Calculated properties

With vdW-DF-cx, we obtain for Zn2In3GaO8 (space group R-3m) a calculated direct band gap of 1.506 eV.
Calculations on HgZn3S2Se2 (space group Pm) (+1% axial strain in the [100] direction) with SOGGA yield a calculated direct band gap of 0.767 eV.
Calculations on SrTa2O6 (space group P-31m) with GLLB-SC yield a calculated direct band gap of 7.116 eV. When SrTa2O6 (orthorhombic, Pnma) is measured, the band gap is 4.4 eV.
With GAM, we obtain for Cs2HfBr6 (space group R-3m) a calculated direct band gap of 3.198 eV.
Calculations on alpha-V2O5 (space group Pmmn) with HSE06 (remark: doubtful: it relaxed to a cell whose proportions differ from the given one's by over 8%) yield a calculated direct band gap of 4.067 eV. Measurements on it find a smallest direct gap of 2.3 eV (powder, diffuse reflectance).
With LDA, we obtain for Rb2SO2F4 (space group I4/mmm) a calculated direct band gap of 4.334 eV.
With DD-r²SCANH, we obtain for RbMgCuSe2 (space group P2/c) (on the lattice of KMgCuSe2) a calculated direct band gap of 4.234 eV.
With r²SCAN, we obtain for CuAgAl2C2O2Cl8 (space group P1) (-1.5% axial strain in the [010] direction) a calculated direct band gap of 3.944 eV.